First-principles data

Q: What does HLE16 give for beta-magnesium molybdate in C2/m?
A: The calculated largest energy gap near the Fermi level is 3.715 eV and the calculated occupied-unoccupied gap is 3.715 eV.
Experiment gives it an optical gap of 4.97 eV (the energy at which the edge's Urbach tails converge, from 100 to 500 K, by optical absorption, on a single crystal).

Q: What does WC give for copper substituting for titanium in antiferrodistortive strontium titanate (1 in 8)?
A: The calculated largest energy gap near the Fermi level is 1.252 eV and the calculated occupied-unoccupied gap is 0.000 eV.
Measurements on SrTiO3 (perovskite, I4/mcm) find a band gap of 3.25 eV (single crystal, 8 K, time-gated photoluminescence).

Task: estimate the DFT-HSE06 result for HgCdMgS3 in Cm.
Answer: calculated largest energy gap near the Fermi level 2.009 eV and calculated occupied-unoccupied gap 2.009 eV

Q: What does HSEsol give for a neutral vacant sulfur site (4-fold site) in AlRbS2 in C2 (32-atom cell)?
A: The calculated largest energy gap near the Fermi level is 3.096 eV and the calculated occupied-unoccupied gap is 3.096 eV.

Task: estimate the DSH result for Si substituting for N (site 2 of 2) in Mg3HfTi2N6 in C2/m (1 in 18).
Answer: calculated largest energy gap near the Fermi level 0.331 eV, calculated occupied-unoccupied gap 0.000 eV, net μ_spin per cell 1 Bohr magnetons and largest local magnetic moment (spin contribution) 0.243 Bohr magnetons

Q: What does DFT-r2SCAN give for a neutral vacant carbon site (site 3 of 3) in GaSi3C3N in Pm (32-atom cell)?
A: The calculated largest energy gap near the Fermi level is 1.466 eV and the calculated occupied-unoccupied gap is 1.089 eV.

Task: estimate the DFT-r2SCAN result for indium substituting for zirconium in ZrNa2TeO6 in R-3 (1 in 4).
Answer: calculated largest energy gap near the Fermi level 3.142 eV and calculated occupied-unoccupied gap 0.000 eV

Task: estimate the DFT-HSE06 result for Si3Ge2Sn in P1.
Answer: calculated largest energy gap near the Fermi level 0.464 eV and calculated occupied-unoccupied gap 0.464 eV

Task: estimate the DFT-HSE06 result for Zn6SSe2Te3 in Cm.
Answer: calculated largest energy gap near the Fermi level 1.374 eV and calculated occupied-unoccupied gap 1.374 eV

Q: What does DFT-HSE06 give for a neutral B interstitial in r-BN in R3m (64-atom cell)?
A: The calculated largest energy gap near the Fermi level is 1.878 eV, the calculated occupied-unoccupied gap is 1.878 eV, the net μ_spin per cell is 1 Bohr magnetons and the largest local magnetic moment (spin contribution) is 0.181 Bohr magnetons.
Experiment gives undoped BN (3-layer polytype, R3m) an optical gap of 5.95 eV (8 K, micro-photoluminescence).

Task: estimate the HSE12 result for hafnium substituting for bismuth in rhombohedral bismuth ferrite (1 in 6) (remark: doubtful: the run may have ended in a false, metastable or unconverged electronic or spin state).
Answer: calculated largest energy gap near the Fermi level 1.132 eV, calculated occupied-unoccupied gap 0.813 eV and largest local magnetic moment (spin contribution) 4.204 Bohr magnetons

Q: What does DFT-HSE06 give for arsenic substituting for nitrogen (next to 1 Ge and 3 Si) in SnGe2Si3N8 in R-3m (1 in 16)?
A: The calculated largest energy gap near the Fermi level is 1.138 eV and the calculated occupied-unoccupied gap is 1.138 eV.

Q: What does MS1 give for selenium substituting for oxygen (next to 2 Ca and 2 Sn) in calcium stannate in Pnma (1 in 24)?
A: The calculated largest energy gap near the Fermi level is 2.309 eV and the calculated occupied-unoccupied gap is 2.309 eV.
Measurements on undoped CaSnO3 (Pnma) find an optical gap of 4.44 eV (at an unstated temperature).

Task: estimate the HISS result for Hf substituting for Sn in 1T-SnSe2 in P-3m1 (5.56% Hf).
Answer: calculated largest energy gap near the Fermi level 1.722 eV and calculated occupied-unoccupied gap 1.722 eV
When undoped SnSe2 (P-3m1) is measured, the band gap is 1.02 eV.

Q: What does DFT-HSE06 give for a neutral H interstitial in YLuGe2O7 in C2 (33-atom cell)?
A: The calculated largest energy gap near the Fermi level is 5.234 eV and the calculated occupied-unoccupied gap is 0.000 eV.

Task: estimate the DFT-r2SCAN result for cesium substituting for rubidium in PdRb2H6 in Fm-3m (1 in 8).
Answer: calculated largest energy gap near the Fermi level 3.772 eV and calculated occupied-unoccupied gap 3.772 eV

Task: estimate the HSE12s result for tellurium substituting for sulfur in Mo3WS2Se6 in P-6m2 (1 in 6).
Answer: calculated largest energy gap near the Fermi level 0.975 eV and calculated occupied-unoccupied gap 0.975 eV

Q: What does OFR2 give for α-Bi8K2Se13?
A: The calculated largest energy gap near the Fermi level is 0.964 eV and the calculated occupied-unoccupied gap is 0.964 eV.
Experimentally, Bi8K2Se13 (phase not stated) has a band gap of 0.76 eV.

Task: estimate the DFT-HSE06 result for arsenic substituting for nitrogen in copper(I) tetracyanoborate in P-43m (1 in 16).
Answer: calculated largest energy gap near the Fermi level 4.020 eV and calculated occupied-unoccupied gap 4.020 eV

Q: What does DFT-r2SCAN give for fluorine substituting for oxygen (site 1 of 2) in Zn3K2O4 in C2/c (1 in 16)?
A: The calculated largest energy gap near the Fermi level is 1.797 eV and the calculated occupied-unoccupied gap is 0.000 eV.

Task: estimate the mBJ result for Zn3Cd2Se2Te3 in Cm.
Answer: calculated largest energy gap near the Fermi level 2.040 eV and calculated occupied-unoccupied gap 2.040 eV

Task: estimate the DFT-HSE06 result for a neutral vacant sulfur site (site 2 of 3) in Cd7S5Se2 in I-4m2 (28-atom cell).
Answer: calculated largest energy gap near the Fermi level 1.459 eV and calculated occupied-unoccupied gap 1.459 eV

Q: What does BEEF-vdW give for Y2MnSe4 in I41/amd?
A: The calculated largest energy gap near the Fermi level is 0.772 eV and the calculated occupied-unoccupied gap is 0.772 eV.

Q: What does PBEsol+D3 give for Al3Ga3N2P4 in Pm?
A: The calculated largest energy gap near the Fermi level is 0.243 eV and the calculated occupied-unoccupied gap is 0.243 eV.